* YLuH2ClI3 [P3m1], 2 + 2 superlattice: MACE-MPA-0+D3(BJ) (machine-learned potential) formation energy from the elements -1.6 eV per atom
* BaCaPb [Pnma, #62]: MS0 calculated energy gap 0.3 eV
* In2O (indium suboxide), 2D form, double layer, interlayer rotation 180°, In–In eclipsed across the interface: rev-vdW-DF2 mean density of states in a window of roughly ±0.2 eV centred on EF 0.122 states/eV per atom
* Ca2Rh2SiGeN2 [P4mm, #99], superlattice, 1/1 stacking: HSE06 formation energy from the elements -1.0 eV per atom
* Cu2C2N2SeS [P3m1, #156], superlattice, 2/2 stacking: r2SCAN formation energy from the elements 0.2 eV per atom
* Ti2MgZnGa2 [P-6m2], 1 + 1 superlattice: HSE06 mean density of states in a window of roughly ±0.4 eV centred on EF 0.337 states/eV per atom, GH 72.21 GPa, polycrystalline Young's modulus (Hill) 175.2 GPa, VRH Poisson's ratio 0.213, speed of sound (longitudinal, polycrystalline) 5.949 km s⁻¹, polycrystalline shear wave velocity 3.591 km s⁻¹
* HfTaS2Se2 [Cm, #8]: rVV10 formation energy from the elements -1.2 eV per atom
* Sc2MnFeCoAl [P21/m, #11], superlattice, 1/1 stacking: PBEsol formation energy from the elements -0.3 eV per atom
* CdHgOTe [I212121], 1 + 1 superlattice: r2SCAN density 7.702 g cm⁻³, mean nearest-neighbour (NN) spacing 2.391 Å, lattice parameter a 5.847 Å, unit cell dimension b 5.861 Å, average distance d_avg from Cd to the 2 nearest atoms 2.204 Å, average distance d_avg from Hg to the 2 nearest atoms 2.325 Å
* V2SnSb [Pmma, #51], superlattice, 2/2 stacking: r2SCAN-L (remark: doubtful: it includes the strain energy of another functional's geometry) formation energy from the elements -0.1 eV per atom
* InSnCu2 [P-6m2], 1 + 1 superlattice: r2SCAN calculated energy gap 0.0 eV
* WN2 [P-6m2]: HSE06 atomic volume 9 Å³/atom [measured: WN2 (R-3m): volume = 13.18 Å³/atom (diffraction)]
* Cs5KSbAs [P-6m2, #187], superlattice, 1/1 stacking: r2SCAN formation energy from the elements -0.5 eV per atom
* BaCdSb2 [P4/nmm, #129]: PET-OMAD-S (machine-learned potential) formation energy from the elements -0.6 eV per atom
* Y2TaNbO8 [P2/c, #13], superlattice, 2/2 stacking: r2SCAN atomic volume 12 Å³/atom
* EuZnGe [P63/mmc, #194]: PBEsol mean density of states in a window of roughly ±0.4 eV centred on EF 2.338 states/eV per atom, DOS spin polarization near EF 91.97 %, maximum atom-resolved spin moment 6.527 μB